{"compound": "tetragonal Co3 Ga2 Zn1", "space_group": "P4/mmm, no. 123", "method": "HSE", "cell volume per atom [Å³ per atom]": 11.5}
{"compound": "monoclinic ordered Al0.25In0.25Ga0.5P0.25Sb0.75", "space_group": "Pm, no. 6", "method": "DFT-LDA", "largest normal-mode wavenumber at the simulation cell's Brillouin-zone center [cm-1]": 371.5}
{"compound": "orthorhombic Ag1 C1 N1 O1", "space_group": "Cmcm, no. 63", "system": "point defect Si_O, with 8.33% silicon", "method": "HSE", "remark": "doubtful", "calculated largest gap near EF [eV]": 0.886, "experiment": "undoped Ag1 C1 N1 O1 (Cmcm): optical gap 4.0 eV (optical)"}
{"compound": "trigonal H6 Li1 Rb2 Rh1", "space_group": "P-3m1, no. 164", "system": "point defect Va_Li^0, periodic cell with 60 atoms", "method": "HISS", "calculated largest gap near EF [eV]": 3.073, "calculated ε(lowest unoccupied) − ε(highest occupied) [eV]": 0.846, "total magnetization of the cell [μB]": 1, "highest spin moment of any atom [μB]": 0.150}
{"compound": "Bi2Te3-type In2Te3", "system": "point defect Ca_In, substituted fraction x = 1/14", "method": "PET-OMat-S (machine-learned potential)", "remark": "doubtful: it includes the strain energy of another functional's geometry", "energy of substitution [eV]": -2.20}
{"compound": "monoclinic As6 La1 Y5", "space_group": "C2/m, no. 12", "method": "HSE", "calculated band gap Eg [eV]": 0.00}
{"compound": "trigonal Co1 Ga6 Ni2", "space_group": "P-3m1, no. 164", "system": "point defect Au_Ni, substituted fraction x = 1/8", "method": "r²SCAN+rVV10", "density of states within about 0.4 eV of the Fermi energy [states/eV per atom]": 0.490}
{"compound": "orthorhombic Pb3 Ru2 Sn1", "space_group": "Fmm2, no. 42", "method": "HSE", "bulk modulus K [GPa]": 113}
{"compound": "rhombohedral Cu3 Ir2", "space_group": "R-3m, no. 166", "method": "SOGGA", "density of states within about 0.2 eV of the Fermi energy [states/eV per atom]": 0.650}
{"compound": "orthorhombic Al3 Co1 Cu2 Li2 Zr1", "space_group": "Amm2, no. 38", "method": "DFT-LDA", "density of states within about 0.4 eV of the Fermi energy [states/eV per atom]": 0.562}
{"compound": "orthorhombic Ga1 Sr4 Zn3", "space_group": "Pmm2, no. 25", "method": "HSE", "density of states within about 0.4 eV of the Fermi energy [states/eV per atom]": 0.663}
{"compound": "CaPdIn2", "space_group": "Cmcm", "system": "(001) surface, 7.7 Å film", "method": "r²SCAN", "remark": "doubtful", "density of states within about 0.2 eV of the Fermi energy [states/eV per atom]": 0.592}